DFT results

[PBEsol] O3-KCrS2, (11-20) facet, slab thickness = 5.4 Å: work function Φ = 3.2 eV
[PBE] hexagonal Na3P (space group P63/mmc), (0001) surface, 13.3 Å film: VBM depth below vacuum = 2.7 eV
[PBEsol] In3AsSb2 (space group P3m1, No. 156), (11-20) facet, slab thickness = 9.0 Å: VBM depth below vacuum = 4.7 eV
[PBE+D3(BJ)] Cu5ZnS4Te2 (space group P3m1, No. 156): electronic DOS in a window of about ±0.4 eV centered on the Fermi energy = 0.416 states/eV per atom
[r²SCAN] TiNbO4, film, in (100) orientation,, film thickness ca. 13 Å, Miller indices {110} in the underlying tetragonal lattice, Se substitution at the outermost O positions: magnetic moment per atom = 0.1 μB per atom
[optB86b-vdW] hexagonal WC: volume = 10 Å³ per atom; vs experiment: volume 10.38 Å³/atom (diffraction)
[HSE06+D3(BJ)] Bi4SeTe5, neutral Bi vacancy (next to 2 Se and 4 Te) in a sheet, 20-atom cell (remark: doubtful: the cell, or its vacuum, may be too small for this result): calculated largest gap near EF = 1.330 eV, calculated energy gap between occupied and unoccupied states = 0.043 eV, total magnetic moment per cell = 1 Bohr magnetons, highest spin moment of any atom = 0.182 Bohr magnetons
[LDA] CoPdGe2 (space group P2_1, No. 4), (001) facet, slab thickness = 9.7 Å (remark: doubtful: it includes the strain energy of another functional's geometry): surface energy per unit area = 1.1 J m-2